Ge3 La2 P1 Pt4 (No. 115) by r²SCAN => theoretical electronic band gap 0.00 eV
beta-MoSi2 (P6222) by HSE => theoretical electronic band gap 0.54 eV
La1 O7 Si2 Ti1 (No. 5) by HSE => theoretical electronic band gap 3.24 eV
Cl4 Cr1 Rb2 (No. 64) by HSE => theoretical electronic band gap 2.88 eV
Bi2 O9 Si3 (No. 176) by HSE => theoretical electronic band gap 5.09 eV
Ba1 K2 Se4 Th1 (No. 10) by r²SCAN+rVV10 => theoretical electronic band gap 2.31 eV
La4 O12 Ti3 (No. 2) by HSE => theoretical electronic band gap 3.44 eV; vs experiment: La4 O12 Ti3 (R-3): optical gap = 3.9 eV (at an unstated temperature, from a diffuse-reflectance Tauc plot, on a powder)
ordered Sn0.75Ge0.25Br2 (No. 166) by HSE => theoretical electronic band gap 2.67 eV